DFT results

Formula & Space group & Case & Theory & Remark & Result & experiment \\
\hline
MgHg2S3 & Cc & - & WC & - & calculated smallest direct gap 0.521 eV & - \\
BaTiBi$_2$ & Cmcm & - & PET-OMAD-S (machine-learned potential) & - & volume 32.2 Å³ per atom & - \\
NbSnPtTe6 & R3 & +2% biaxial strain in the (0001) plane & r2SCAN+rVV10 & - & density of states within about 0.2 eV of the Fermi level 0.423 states/eV per atom; energy relative to the unstrained cell 5.737 meV/atom; mean in-plane stress, positive in tension 1.604 GPa & - \\
Cu$_2$ZnSiSe$_2$Te$_2$ & C2 & - & PET-OMAD-S+D3(BJ) (machine-learned potential) & - & formation energy -0.17 eV per atom & - \\
In$_4$Al$_2$NAs$_5$ & Pm & - & r2SCAN & - & density 5.184 g/cm³; mean distance to the nearest neighbour 2.400 Å; lattice constant a 7.070 Å; lattice constant b 4.083 Å; lattice constant c 10.01 Å; β of the conventional cell 90.36 ° & - \\
CdScAu & P$\bar{6}$2m & - & HSE06 & - & density of states within about 0.2 eV of the Fermi level 0.579 states/eV per atom & - \\
CaIrO3-type Fe$_2$O$_3$ & - & (001) biaxial strain, ε = -2.4% & r2SCAN & - & longest distance from Fe to its first shell of neighbours 2.678 Å; strain normal to the (001) plane 3.414 % & - \\
Sc$_2$BC$_2$ & I4/mmm & (001) biaxial strain, ε = +0.75% & PBEsol & - & strain normal to the (001) plane -0.126 % & - \\
CsAgO & I4/mmm & - & optB88-vdW & - & volume 27.7 Å³ per atom & volume = 26.96 Å³/atom (diffraction) \\
ordered Si$_{0.5}$Ge$_{0.375}$Sn$_{0.125}$ & Pmm2 & (010) biaxial strain, ε = +4.5% & LDA & - & volume 23.6 Å³ per atom & - \\
AlB2 & P6/mmm & +1% uniaxial strain along [1-100] & r2SCAN & - & density of states within about 0.2 eV of the Fermi level 0.116 states/eV per atom; energy relative to the unstrained cell 1.575 meV/atom; uniaxial stress, positive in tension 5.764 GPa & - \\
YbFe$_2$Ge$_2$ & I4/mmm & ferromagnetic (001) planes stacked antiferromagnetically & HSE06 & - & largest spin moment on one atom 3.223 μB; energy relative to the ferromagnetic start 36.40 meV per Fe atom & - \\
TlCu2InCl6 & R-3 & -2.25% uniaxial strain along [11-20] & HSE06 & - & calculated smallest direct gap 2.884 eV; energy relative to the unstrained cell 0.805 meV/atom; uniaxial stress, positive in tension -0.372 GPa & - \\
Ti$_3$Pt$_2$NiSi$_3$ & Imm2 & - & PBEsol & doubtful & mean electron effective mass 1.48 electron masses & - \\
LaYIn$_2$O$_6$ & P4/mmm & - & r2SCAN & - & volume 13.9 Å³ per atom & - \\
SrMnHgGa2 & P4/mmm & - & PBEsol+SOC & - & net magnetic moment 0.17 μB per atom & - \\